Within PBE, ordered Ta0.5Nb0.5C (space group Cm) is found to have a N(E) within ~0.2 eV of E_F of 0.830 states/eV per atom. Within LDA, CdMnAsCl (space group P3m1) (in the CdZnAsCl lattice) is found to have a maximum site-projected spin moment of 4.733 μB. In the lab, GeTe (Fm-3m) shows a volume of 26.81 Å³/atom (diffraction). Within RPBE, GeTe (space group F-43m) is found to have an average volume per atom of 40 Å^3/atom. Within r2SCAN, Sr2SnS4 (space group Ama2) (-1% uniaxial strain along [100]) (remark: doubtful) is found to have a directional harmonic mean hole mass ⟨1/m_h*⟩⁻¹ of 1.725 m_e. Measurements on YAlO3 (perovskite, Pnma) find a formation enthalpy of -1813.4 kJ/mol (298 K). YAlO3 (space group R32) was studied in WC (remark: doubtful: it includes the strain energy of another functional's geometry), where its enthalpy of formation equals -3.2 eV per atom. Within PBE, Ta3Al3C5 (space group P63/mmc) is found to have a N(E) within ~0.4 eV of E_F of 0.259 states/eV per atom. ordered Hf0.25Zr0.75O2 (space group Amm2) was studied in PBE, where its first-shell Hf bond distance (max.) equals 2.074 Å. Within PBEsol, ordered Sr0.5Ca0.5HfO3 (space group P4/mmm) is found to have a computed minimum direct energy gap of 3.876 eV. A nanosheet of HfSnSSe3 (biaxial strain ε_∥ = +3%) was studied in HSE06, where its computed band gap equals 0.8 eV. Within PBEsol, ordered Ba0.5Sr0.5TiO3 (space group Amm2) (+1.2% biaxial strain parallel to (001)) is found to have an energy relative to the unstrained structure of 3.883 meV/atom and an average in-plane stress (σ_xx + σ_yy)/2 (tensile > 0) of 4.145 GPa. Within CHGNet 0.3.0 (machine-learned potential), Ta2NbW2C5 (space group R-3m) (under 5 GPa) is found to have an average volume per atom of 11 Å^3/atom. Experimentally, In0.5Al0.5N (alloy, wurtzite, P63mc) has an optical gap of 2.56 eV (film, sputtered on sapphire, degenerate n-type 10^20-10^21 cm-3, Burstein-Moss shifted). Within PBE+D3(BJ), ordered In0.5Al0.5N (space group Pmn21) ((001) in-plane biaxial strain of +3%, no out-of-plane cell relaxation) is found to have a computed band gap of 0.9 eV. Within PBE+D2, hcp elemental magnesium (+2.25% strain along [11-20], no Poisson relaxation) is found to have a N(E) within ~0.2 eV of E_F of 0.406 states/eV per atom and a stress along the uniaxial loading direction (positive for tension) of 1.180 GPa. In the lab, BaFCl (P4/nmm) shows a volume of 23.25 Å³/atom (diffraction). Within LDA, zhangpeishanite (BaFCl) is found to have an average volume per atom of 22 Å^3/atom. Mg2LiPd3In2 (space group P-4m2) was studied in MACE-MPA-0 (machine-learned potential), where its enthalpy of formation equals -0.6 eV per atom. Within SevenNet-l3i5 (machine-learned potential), MnFeNi2 (space group Pmmm) (-2.4% biaxial strain parallel to (001)) is found to have an energy relative to the unstrained structure of 12.54 meV/atom and an average in-plane stress (σ_xx + σ_yy)/2 (tensile > 0) of -7.543 GPa. Sr2HfRuO6 (space group C2/m) (-0.5% biaxial strain parallel to (100)) was studied in MACE-MPA-0 (machine-learned potential), where its average volume per atom equals 13 Å^3/atom. Within PBE, SnCuS2 (space group P4mm) (under 2 GPa) is found to have a N(E) within ~0.4 eV of E_F of 0.369 states/eV per atom. Within r2SCAN, a sheet of GaAsP2 (+1.5% uniaxial strain along a shortest lattice vector, other dimensions held) (remark: doubtful) is found to have a valence band maximum below the vacuum level of 6.0 eV. Within WC, PtOS (space group P4/nmm) (remark: without LO-TO splitting) is found to have a top zone-centre optical mode of 424 1/cm. Within GLLB-SC, ordered In0.5Ga0.5S0.5Se0.5 (space group P3m1) (-3% biaxial strain parallel to (0001)) (remark: doubtful) is found to have an electron effective mass m* of 0.18 m_e. Within MACE-MPA-0 (machine-learned potential), La3Ga2Al2Cl (space group Cm) is found to have an average volume per atom of 25 Å^3/atom. Within rVV10, W2Mo2SeTe7 (space group Pm) is found to have an average volume per atom of 26 Å^3/atom. KBiZr2O6 (space group Pmm2) (+1.2% uniaxial strain along [010]) was studied in GLLB-SC, where its computed minimum direct energy gap equals 5.917 eV. Within mBJ, Pb2BiNbO6 (space group I4/m) is found to have an electron effective mass m* of 0.52 m_e. Within PET-OMat-S (machine-learned potential), Co5Zn8 (space group I-43m) is found to have a B_0 of 123 GPa. HgZnS2 (space group Cm) was studied in r2SCAN, where its shortest center-to-vertex distance in the S coordination polyhedron equals 2.344 Å and its first-shell S bond distance (max.) equals 2.560 Å. PbZnSSe (space group P3m1) (under 2 GPa) was studied in PBE, where its electron effective mass m* equals 0.72 m_e. Within PBEsol, ordered In1.5Ga1.5N2Sb (space group Cm) (-3% biaxial strain parallel to (100)) is found to have an average in-plane stress (σ_xx + σ_yy)/2 (tensile > 0) of -4.662 GPa. Within PET-MAD-S 1.6+D3(BJ) (machine-learned potential), Na3Li3Cl4I2 (space group P2/m) (+3% biaxial strain in the (100) plane) is found to have an average volume per atom of 23 Å^3/atom. La2Pd3IrSi4 (space group P4mm) (in the La2Pd3IrGe4 lattice) was studied in AM05, where its N(E) within ~0.2 eV of E_F equals 0.580 states/eV per atom. Ba2SnRuO6 (space group P4/mmm) was studied in r2SCAN+rVV10, where its computed band gap equals 0.0 eV.